Computed values

2H-WSe2 in P63/mmc (on the r2SCAN+rVV10 structure) was studied in HISS, where its calculated E_g (direct) equals 2.00 eV. As measured, it has a smallest direct gap of 1.69 eV (0 K, reflectance of the A exciton).
tetragonal Cs2PdSe8 in I41/acd was studied in HSE06+D3, where its calculated energy gap equals 2.09 eV.
calcite-type CoCO3 was studied in RPBE, where its orientation-averaged shear modulus G equals 42.9 GPa, its isotropic Young's modulus equals 112 GPa, its Poisson coefficient ν in the isotropic approximation equals 0.309, its c11 equals 191 GPa, its c12 equals 92.3 GPa and its c13 equals 55.3 GPa.
Within PBEsol, tetragonal V5Ge3 in I4/mcm is found to have a magnetic moment of 0.00 μ_B/atom.
Within rev-vdW-DF2, La3Se4 in I-43d is found to have a magnetic moment of 0.00 μ_B/atom.
Within PBE, 1T-NiTe2 in P-3m1 is found to have a magnetic moment of 0.00 μ_B/atom.
HoAu3 in Pmmn was studied in revPBE+D3, where its volume per atom equals 18.8 Å³/atom. In the lab, it shows a volume of 19.13 Å³/atom (diffraction).
Within optB88-vdW, orthorhombic Tl3AsS4 in Pnma is found to have a volume per atom of 28.2 Å³/atom. In experiments on Tl3AsS4 (Pnma), the volume is 27.39 Å³/atom (diffraction).
orthorhombic BaNiF4 in Cmc21 was studied in revPBE, where its ΔH_f equals -2.71 eV atom⁻¹.
double perovskite Ba2MgWO6 in Fm-3m (on the r2SCAN structure) was studied in QSGW with the vertex, where its calculated energy gap equals 5.44 eV.
Within HSE06+D3, tetragonal Ca2ZnSi2O7 in P-421m is found to have an a of 7.760 Å and a unit-cell parameter c of 4.956 Å. Experimentally, it has a = 7.85, c = 5 Å (hardystonite, X-ray diffraction).
cubic BaZrO3 in Pm-3m was studied in PBE0, where its highest vibrational frequency at Γ including longitudinal-transverse optical splitting equals 697 cm⁻¹.
rock-salt AgBr in Fm-3m was studied in rev-vdW-DF2 (remark: without LO-TO splitting), where its highest Γ-point phonon frequency equals 85 cm⁻¹. Experimentally, it has a highest zone-centre phonon of 85 cm⁻¹ (25 K, far-infrared reflection).
Within LDA, Gd-211 (BaGd2CuO5) is found to have a ΔH_f of -2.98 eV atom⁻¹.
Within r2SCAN, corrected for spin-orbit coupling, isoferroplatinum (FePt3) is found to have a ΔH_f of -0.28 eV atom⁻¹. When it is measured, the formation enthalpy is -82.78 kJ/mol (high-temperature direct synthesis calorimetry).
CsCl-type LaAg in Pm-3m was studied in optB88-vdW, where its bulk elastic modulus equals 55 GPa. Experiment gives it a bulk modulus of 48.9 GPa (270 K, from measured elastic constants).
Within r2SCAN+rVV10, B2 CsCl is found to have a c33 of 40.5 GPa, a c44 of 12.0 GPa and a c66 of 12.0 GPa. Experimentally, it has a C44 of 8.04 GPa (CsCl type, single crystal, 298 K).
orthorhombic Ba3Er2P4S16 in Pbcn (based on the r2SCAN crystal structure) was studied in G0W0 from HSE06 (remark: 4f levels left out), where its calculated E_g (direct) equals 4.39 eV.
orthorhombic HfAu3 in Pmmn was studied in HSE06, where its ΔH_f equals -0.49 eV atom⁻¹.
Within r2SCAN, CsCl-type LuPd in Pm-3m is found to have a volume per atom of 20.1 Å³/atom. In the lab, LuPd (Pm-3m) shows a volume of 20.04 Å³/atom (diffraction).
Within AM05, CsGdHgSe3 in Cmcm is found to have a Gd spin moment of 6.87 Bohr magnetons.
Within BLYP, rhombohedral RbClO3 in R3m (remark: it relaxed far from the starting structure) is found to have an a of 6.092 Å and a unit-cell parameter c of 10.017 Å. In experiments on RbClO3 (R3m), a = 6.092, c = 8.173 Å (KBrO3 type).
Within vdW-DF3-opt2, orthorhombic perovskite SmScO3 is found to have a c33 of 286 GPa, a c44 of 85.6 GPa and a c66 of 105 GPa.
Within vdW-DF-cx, cubic BAs (remark: without LO-TO splitting) is found to have a highest Γ-point phonon frequency of 685 cm⁻¹. Experimentally, BAs (F-43m) has a highest zone-centre phonon of 698 cm⁻¹ (zinc blende, single crystal, 294 K, Raman spectroscopy).
orthorhombic RuGa2 in Fddd was studied in LDA, where its ΔH_f equals -0.44 eV atom⁻¹. Measurements on RuGa2 (Fddd) find a formation enthalpy of -123 kJ/mol (give or take 0.017, by direct synthesis calorimetry).
Na2ZnSn2S6 in Fdd2 was studied in r2SCAN+D3, where its a equals 12.988 Å, its unit-cell parameter b equals 23.441 Å and its unit-cell parameter c equals 7.227 Å. In the lab, Na2ZnSn2S6 (Fdd2) shows a = 12.951, b = 23.58, c = 7.285 Å (293 K, diffraction, on the paper's own axes).
Within LAK, orthorhombic La3Ni in Pnma is found to have a ΔH_f of -0.09 eV atom⁻¹. As measured, it has a formation enthalpy of -52.1 kJ/mol.
zircon-type HoPO4 was studied in r2SCAN+D4, where its ΔH_f equals -3.38 eV atom⁻¹. In the lab, it shows a formation enthalpy of -1972 kJ/mol (powder, 298.15 K, oxide-melt solution calorimetry).
Within PBE0, α-GeSe is found to have a calculated energy gap of 2.03 eV. Experimentally, GeSe (Pnma) has a band gap of 1.08 eV (powder, optical reflectance).
Within r2SCAN, Cd4As2Br3 in Pa-3 is found to have a ΔH_f of -0.64 eV atom⁻¹.
tetragonal La2O2Te in I4/mmm was studied in r2SCAN, where its volume per atom equals 22.4 Å³/atom. Experimentally, it has a volume of 22.13 Å³/atom (diffraction).
cotunnite-type CaH2 in Pnma was studied in r2SCAN+D3, where its ΔH_f equals -0.71 eV atom⁻¹. Experiment gives it a formation enthalpy of -181.5 kJ/mol (orthorhombic).